| crystal | space group | system | method | result | experiment |
|---|---|---|---|---|---|
| FePtNi | P3m1 | (11-20) surface, 6.6 Å film | PBEsol | work function φ 4.75 eV | - |
| wurtzite zinc oxide(101̄0) surface | No. 186 | slab thickness = 11.2 Å | PBE | CBM depth below vacuum 4.86 eV | electron affinity 4.6 eV (single crystal, (10-10) face, sputtered and annealed, extrapolated to time zero after annealing, ARUPS) |
| ordered Hf₀.₂₅Ti₀.₇₅N | No. 166 | C_N (next to 3 Hf and 3 Ti), substitution level 1/16 | PBEsol | electronic density of states near the Fermi level (within about 0.4 eV) 0.372 states/eV per atom | - |
| Pt₄MoV(100) surface | No. 12 | slab thickness = 12.6 Å | MACE-MPA-0 (machine-learned potential) | surface energy γ 2.14 J/m² | - |
| 2H-WS2 | P63/mmc | sheet, 3 layers | rev-vdW-DF2 | ionization energy 5.43 eV | WS2 (R3m): ionisation energy 5.74 eV (film, 1 layer) |
| cobalt aluminide | - | (110) slab, around 8 angstroms thick, outermost aluminum swapped out for platinum | PBEsol | work function φ 5.34 eV | - |
| Zr | Fm-3m | (001) surface, 8.9 Å film | LDA | work function φ 4.27 eV | Zr (P63/mmc): work function 3.93 eV (photoelectric) |
| CuAu-ordered GaSb₀.₅As₀.₅ | No. 115 | - | CHGNet 0.3.0 (machine-learned potential) | bulk modulus K 39 GPa | - |